Calculated properties

PBE gives NaCl-type strontium telluride (+1.2% biaxial strain in the (110) plane) a hole mass (harmonic mean over directions) of 0.355 m_e, an energy relative to the unstrained cell of 2.056 meV/atom and a mean in-plane stress, positive in tension of 0.742 GPa.
GW (G0W0 from PBE) predicts that NaCl-type calcium selenide (-2% biaxial strain in the (001) plane) has a calculated band gap of 3.44 eV. Experimentally, unstrained CaSe (NaCl structure, Fm-3m) has a band gap of 3.85 eV (2 K, indirect, X-Gamma).
r2SCAN gives CdCS3 (R-3c) an electron effective mass of 0.53 electron masses.
GLLB-SC predicts that B3 beryllium telluride (at 1.5 GPa) has a calculated band gap of 2.97 eV. When BeTe (zinc blende, F-43m) at ambient pressure is measured, the band gap is 2.8 eV (300 K, indirect, optical reflection).
PBEsol gives tantalum (Im-3m) (+1% biaxial strain in the (001) plane, other dimensions held) a density of states within about 0.2 eV of the Fermi level of 1.335 states/eV per atom, a mean Fermi velocity of 5.973 10⁵ m/s, a Drude plasma energy (mean over directions) of 8.882 eV, a Drude plasma energy (in the basal plane) of 8.846 eV, a Drude plasma energy (along c) of 8.954 eV and a resistivity times mean free path, ρλ (mean over directions) of 4.229 10⁻¹⁶ Ω m². In experiments on unstrained Ta (Im-3m), the plasma energy is 7.2 eV (295 K, Drude fit).
PET-OMAD-S (machine-learned potential) predicts that Ti2HfCN2 (I4/mmm) has a volume of 10.4 Å³ per atom.
r2SCAN gives 2H-aluminum nitride an electron effective mass of 0.29 electron masses.
PBEsol gives zinc blende boron phosphide (F-43m) (+1% uniaxial strain along [111]) a calculated smallest direct gap of 3.209 eV. Experiment gives BP (F-43m) a smallest direct gap of 4.25 eV (film, photo- and electroreflectance).